Calculated properties

Task: estimate the LAK result for α′-Ag3In (Pm-3m) (+1% [111] uniaxial strain) (remark: doubtful: the k-mesh, or the interpolation on it, may be too coarse).
Answer: volume 20.5 Å³ per atom
In experiments on unstrained Ag3In (Pm-3m), the volume is 17.79 Å³/atom (diffraction).

Q: What does DFT-PBEsol give for HfZrIr2As2 (hafnium zirconium iridium arsenide) (P-4m2)?
A: The elastic constant C44 is 72.74 GPa, the Poisson's ratio (Hill average) is 0.336, the longitudinal speed of sound in a polycrystal is 4.651 km/s, the transverse speed of sound in a polycrystal is 2.312 km/s and the elastic Debye temperature is 291.0 K.